compound; symmetry; theory; result; measured
tetragonal Pd₂Ge; P4/nmm; WC; calculated bandgap energy 0.00 eV; -
rhombohedral KHF₂; R-3m; LC-ωPBE; average volume per atom 17.7 Å³ per atom; KHF2 (I4/mcm): volume 13.68 Å³/atom (diffraction)